Computed values

crystal	space group	system	theory	V/N [Å^3/atom]	expt.
ZrRuSi	#189	-	PET-OMAD-S (machine-learned potential)	16	volume = 15.78 Å³/atom (diffraction)
B2 TiPt	Pm-3m	-	WC	16	volume = 16.26 Å³/atom (diffraction)
ErNbO4	I-4m2	+1% biaxial strain in the (001) plane	SevenNet-l3i5 (machine-learned potential)	15	-
CdZn3S3Se	#8	-	Stillinger-Weber (force field)	22	-